Computed values

Crystal & Symmetry & System & observed & Theory & Result \\
\hline
Y$_5$Sn$_3$ & P6$_3$/mcm & - & - & r2SCAN meta-GGA & cohesive energy 4.66 eV per atom \\
zircon-type scandium(III) phosphate & - & - & volume 10.50 Å³/atom (diffraction) & r2SCAN+D4 & V/N 10.4 Å3/atom \\
L12 scandium trialuminide & - & - & shear modulus 68 GPa (L1_2, 298 K), Young's modulus 166 GPa (295 K), Poisson's ratio 0.201 & r2SCAN+D4 & G (polycrystalline average) 82.3 GPa; polycrystalline Young's modulus E 192 GPa; ν (polycrystalline) 0.168; elastic stiffness c11 202 GPa; elastic stiffness c12 43.5 GPa; elastic stiffness c13 43.5 GPa \\
rutile SnO2 & P42/mnm & - & a = 4.74 Å & BEEF-vdW & lattice parameter along the a axis 4.838 angstrom; unit-cell parameter c 3.246 angstrom \\
ilmenite sodium metabismuthate & - & r2SCAN-optimized structure & band gap 2.62 eV & r2SCANh & theoretical band-gap energy 2.46 eV \\
CeRh$_3$ & Pm-3m & - & a = 4.012 Å (Cu3Au type) & vdW-DF-cx & lattice parameter along the a axis 4.009 angstrom \\
BaV$_6$O$_{11}$ & P6$_3$/mmc & - & - & AM05 & G (polycrystalline average) 91.6 GPa; polycrystalline Young's modulus E 236 GPa; ν (polycrystalline) 0.288 \\
NaBa$_2$Cu$_3$S$_5$ & C2/m & r2SCAN-optimized structure & - & HSE06 hybrid DFT & theoretical band-gap energy 1.56 eV \\
CaB$_3$O$_3$(OH)$_5$·4H$_2$O & P2$_1$/c & - & - & rVV10 & ΔE$_f$ -1.62 eV per atom \\
KNb3O8 & Cmcm & - & - & r2SCAN0 & theoretical direct band gap 5.47 eV \\
scheelite-type potassium metaperiodate & - & - & static permittivity 5.09 (scheelite structure, polycrystal, 298 K) & r2SCAN meta-GGA & static dielectric constant κ 5.7 \\
Fe3Si & Fm-3m & - & a = 5.655 Å (BiF3 type (D03)) & r2SCAN meta-GGA & lattice parameter along the a axis 5.621 angstrom \\